First-principles data

At the SevenNet-l3i5 (machine-learned potential) level, Zr2CO in R-3m shows a bulk modulus of 200 GPa.

At the PBEsol level, Al4As3Sb in R3m shows a bulk modulus of 66 GPa.

According to PET-MAD-S 1.6 (machine-learned potential), WMo3N4 in Fmm2 has a bulk modulus of 291 GPa.

Measurements on Ti (P63/mmc) find a bulk modulus of 104 GPa (293 K). At the RPBE level, face-centered cubic titanium shows a bulk modulus of 101 GPa.

At the PET-OMat-S+D3(BJ) (machine-learned potential) level, In3N5Y2 in R-3m shows a bulk modulus of 165 GPa.

According to EAM (force field), Pd2Ni5 in Immm has a bulk modulus of 152 GPa.

At the PW91 level, Mo3Pt in Pm-3m shows a bulk modulus of 260 GPa.

At the PBEsol level, Nb3O8Ta in Cmmm shows a bulk modulus of 258 GPa.

As measured, Au (Fm-3m) has a bulk modulus of 167 GPa (fcc, 298 K). At the r2SCAN level, fcc gold shows a bulk modulus of 156 GPa.

At the PBE level, Ca2CdSe4Zn in P4/mmm shows a bulk modulus of 53 GPa.

At the PET-OMAD-S (machine-learned potential) level, AlNb6Pt in Pm-3 shows a bulk modulus of 163 GPa.

At the PET-OMAD-S (machine-learned potential) level, Sn3Si5C4Ge4 in P3m1 shows a bulk modulus of 97 GPa.

When BP (zinc blende, F-43m) is measured, the bulk modulus is 173 GPa (elastic measurements). According to PBEsol, wurtzite boron phosphide has a bulk modulus of 170 GPa.

According to PET-OMAD-S (machine-learned potential), AlBNSb in R3m has a bulk modulus of 123 GPa.

At the PET-OMat-S (machine-learned potential) level, ZnMn in Pm-3m shows a bulk modulus of 86 GPa.

At the LDA level, gamma-vanadium dihydride in Fm-3m shows a bulk modulus of 201 GPa.

At the PBE level, L12 ScPt3 in Pm-3m shows a bulk modulus of 198 GPa.

According to MACE-MPA-0 (machine-learned potential), B2In5Sb7 in R3m has a bulk modulus of 47 GPa.

As measured, CdTe (4-coordinated) has a bulk modulus of 42 GPa. At the bond-order (force field) level, cinnabar-type cadmium telluride in P3_121 shows a bulk modulus of 35 GPa.

At the PET-OMat-S (machine-learned potential) level, Al2CoCu in P4/mmm shows a bulk modulus of 140 GPa.

Experiment gives NbAs (I41md) a bulk modulus of 179.6 GPa (tetragonal, powder, 300 K, high-pressure XRD). At the r2SCAN level, niobium arsenide (NbAs) in I4_1md shows a bulk modulus of 171 GPa.

According to PBEsol+U, CuLiS in F-43m has a bulk modulus of 72 GPa.

At the PBEsol level, AgCd in Pm-3m shows a bulk modulus of 98 GPa.

At the EAM (force field) level, CoCu2Ni in P3m1 shows a bulk modulus of 141 GPa.